Simulation summary

TaLaN$_2$O [Fmmm], biaxially strained by +0.5% in the (100) plane / PET-OMAD-S (machine-learned potential) / V/N: 13.1 A^3/atom
AsInO$_3$ [Pnma] / r2SCAN meta-GGA / V/N: 12.6 A^3/atom
AgY$_5$Se$_8$ [I$\bar{4}$] / rev-vdW-DF2 / calculated band-gap energy: 1.58 eV
InAlY$_2$N$_4$ [Cmmm] / HSE06 hybrid DFT / calculated minimum direct band gap: 1.566 eV
TlGaF6 [R-3], +1.5% biaxial strain in the (0001) plane / PET-OMAD-S+D3(BJ) (machine-learned potential) / V/N: 13.4 A^3/atom
gray As [R-3m], -2% uniaxial strain along [1-100] / vdW-DF3-opt2 / V/N: 22.0 A^3/atom [lab value: unstrained As (R-3m): volume = 21.53 Å³/atom (diffraction)]
TiZr$_4$LuGe$_4$ [P4/m] / HISS+SOC / near-Fermi-level density of states (DOS, window half-width ≈ 0.2 eV): 0.585 states/eV per atom
InPd$_4$Ni [Cmmm] / r2SCAN meta-GGA / v$_L$ (polycrystal): 4.616 km/s / transverse wave speed c$_T$ in a polycrystalline solid: 2.176 km/s / Debye temperature from elastic constants: 295.8 K